{"compound": "HgSnN2", "space_group": "R3m", "system": "+1.2% uniaxial strain along [11-20]", "method": "PET-MAD-S 1.6 (machine-learned potential)", "volume per atom [A^3/atom]": 16.4}
{"compound": "zinc-blende Si0.5Ge0.5", "space_group": "F-43m", "system": "under biaxial strain of -0.75% in the (001) plane", "method": "WC", "volume per atom [A^3/atom]": 21.0}
{"compound": "SnKClI2", "space_group": "P4/mmm", "system": "4 GPa", "method": "LAK", "volume per atom [A^3/atom]": 37.5}
{"compound": "tin oxide SnO2", "space_group": "P42/nmc", "measured": "SnO2 (P42/mnm): volume = 11.92 Å³/atom (diffraction)", "method": "r²SCAN", "volume per atom [A^3/atom]": 11.3}